monoclinic Cu4PbGeS4Se2 (Cm, #8) was studied in PBEsol, where its average volume per atom equals 20.2 Å3/atom.
Within PET-OMat-S (machine-learned potential), tetragonal SrCuZnGe2 (I-4m2, #119) is found to have an average volume per atom of 19.7 Å3/atom.
Within PBEsol, trigonal Ta2TiSi2C5 (P3m1, #156) (under 10 GPa pressure) is found to have an average volume per atom of 11.7 Å3/atom.
rhombohedral Ga2Al2B3As7 (R3m, #160) (under biaxial strain of +1.5% in the (0001) plane) was studied in PBEsol, where its average volume per atom equals 19.2 Å3/atom.
Within MS1, rhombohedral Sn5SSe3Te (R3m, #160) is found to have an average volume per atom of 27.7 Å3/atom.
rhombohedral PbSb (R3m, #160) was studied in r2SCAN+rVV10, where its average volume per atom equals 35.9 Å3/atom.
rutile niobium(IV) oxide was studied in PBEsol, where its average volume per atom equals 11.6 Å3/atom. As measured, NbO2 (I41/a) has a volume of 11.68 Å³/atom (diffraction).
cubic BaSrNiSbO6 (F-43m, #216) was studied in r2SCAN, where its average volume per atom equals 12.5 Å3/atom.
Within HSE06, trigonal Al2TeO6 (P-31m, #162) (under biaxial strain of -3% in the (11-20) plane) is found to have an average volume per atom of 8.8 Å3/atom.
BeHgCuTe3 (Imm2) was studied in PET-OMat-S (machine-learned potential), where its average volume per atom equals 27.6 Å3/atom.
cubic Ag3PO4 (trisilver phosphate) (P-43n, #218) (under biaxial strain of +1.5% in the (001) plane) was studied in MACE-MPA-0+D3(BJ) (machine-learned potential), where its average volume per atom equals 14.0 Å3/atom. In experiments on unstrained Ag3PO4 (P-43n), the volume is 13.68 Å³/atom (diffraction).
triclinic PbH3F2NOS (P-1, #2) (under 0.5 GPa pressure) was studied in r2SCAN+rVV10+SOC, where its average volume per atom equals 13.4 Å3/atom.
Within r2SCAN, monoclinic CuCdSn4O6 (Pm, #6) is found to have an average volume per atom of 17.8 Å3/atom.
rhombohedral PuGa (R-3m, #166) was studied in LDA (remark: not the ground state; doubtful: it relaxed to a cell whose proportions differ from the given one's by over 8%), where its average volume per atom equals 15.8 Å3/atom.
Within PBEsol, orthorhombic Y2Ga4ScAlN8 (Amm2, #38) (-2% axial strain in the [001] direction) is found to have an average volume per atom of 13.0 Å3/atom.
Within PBEsol, rhombohedral V4IrNi3 (R-3m, #166) is found to have an average volume per atom of 12.3 Å3/atom.